Within r2SCAN, a dilute Bi impurity in Zr5C4 [No. 166] is found to have an enthalpy of solution of Bi of 3.09 eV, an enthalpy of solution of Bi at saturation of 4.10 eV and a Bi impurity relaxation volume Ω_rel of 20.6 Å3.

Within r2SCAN, Mo5Ge3C [P63/mcm] is found to have a ΔEf of -0.07 eV atom⁻¹.

double perovskite Ba2MnMoO6 was studied in r2SCAN, where its bulk modulus K equals 134 GPa.

Within r2SCAN, the (11-23) surface of α-Al2O3 [R-3c] is found to have an E_surf of 2.16 J/m2. In experiments on Al2O3 (R-3c), the mean surface energy is 1 J/m² (from equilibrium with liquid nickel, sessile drop).

Within HSE06, barium trimolybdate (BaMo3O10) [No. 14] is found to have a calculated band gap Eg of 3.88 eV.

Hf3SbN [Cmcm] was studied in HSE06, where its calculated band gap Eg equals 0.00 eV.

SrAu2Ga [Pnma] (compare: mixture) was studied in LDA against the same mixture relaxed again, where its LDA energy relative to the mixture of competing phases equals 15 meV/atom.

AgCuSnTe3 [No. 9] was studied in HSE06, where its calculated band gap Eg equals 0.35 eV.

Within r2SCAN, LaCuGe2 [No. 63] is found to have a bulk modulus K of 88 GPa.

Within r2SCAN, the (010) surface of Rh16HfW7O48 [Fmmm] is found to have an E_surf of 1.23 J/m2.

Na2Ni2C12O12·2H2O [P21/c] was studied in r2SCAN, where its ΔEf equals -0.99 eV atom⁻¹.

Within r2SCAN+rVV10, Y3MgIn2 [No. 65] is found to have a crystal density of 5.47 g/cm^3, an energy relative to the most stable decomposition products of 23 meV/atom, a cohesion energy of 3.86 eV atom⁻¹ and a total DOS at the Fermi energy of 0.59 per eV per atom.

Within the study of doping limits (r2SCAN, against HSE06's band edges), Si2BAs [I-42d] is found to have an n-type pinning energy below the CBM of -0.44 eV, a p-type doping limit relative to the valence band maximum of -0.01 eV and a max(n-type doping limit below CBM, p-type doping limit above VBM) of -0.01 eV.

PuPt2 [No. 227] was studied in r2SCAN, where its cell volume per atom equals 19.1 Å^3/atom. Experimentally, it has a volume of 18.53 Å³/atom (diffraction).

Sr4CdO5 [No. 87] was studied in G0W0 with the Bethe-Salpeter equation (from r2SCAN) (remark: estimated for the indirect exciton, with the direct one at 3.98 eV), where its calculated optical band gap (G0W0-BSE) equals 3.75 eV.

Within r2SCAN+D4, CdSb-type zinc monoarsenide is found to have a shear modulus μ of 45 GPa and an elastic modulus (E) of 114 GPa.

Ti on V's site in Ba2V2O7 [P-1] was studied in the study of a defect (r2SCAN, along one configuration coordinate), where its defect Huang-Rhys factor S equals 17.1 and its width of the acceptor-related luminescence band at room temperature equals 0.632 eV.

ZnGeAsP [No. 24] was studied in HSE06, where its calculated band gap Eg equals 1.65 eV.

Sc4TaN5 [C2/m] was studied in r2SCAN+rVV10, where its crystal density equals 6.50 g/cm^3, its energy relative to the most stable decomposition products equals 23 meV/atom, its cohesion energy equals 7.02 eV atom⁻¹ and its total DOS at the Fermi energy equals 0.19 per eV per atom.

Within r2SCAN, Mg16Zr16BN32 [No. 1] (NSP calculation) is found to have a crystal density of 5.20 g/cm^3, a cohesion energy of 5.80 eV atom⁻¹ and a total DOS at the Fermi energy of 0.152 per eV per atom.

SrZnSbF [No. 129] was studied in r2SCAN, where its crystal density equals 5.58 g/cm^3, its energy relative to the most stable decomposition products equals -9 meV/atom and its cohesion energy equals 3.65 eV atom⁻¹.

Within r2SCAN+rVV10, Mg2CdZnS4 [I-42m] is found to have a ΔEf of -1.26 eV atom⁻¹.

Zr6NiSb2 [No. 189] was studied in r2SCAN, at 300 K with vibrations, where its r2SCAN volume at 300 K including vibrational effects equals 21.54 Å^3/atom.

Within the study of a defect in HSE06 (with r2SCAN's lattice and size correction), Fe(Sn) in Mg2SnGeP4 [No. 82] is found to have a HSE06 acceptor ionisation energy of the defect, measured from the top of the valence band of 0.38 eV and a HSE06-calculated depth ΔE of the deepest defect level from the closer of Ec and Ev of 0.76 eV.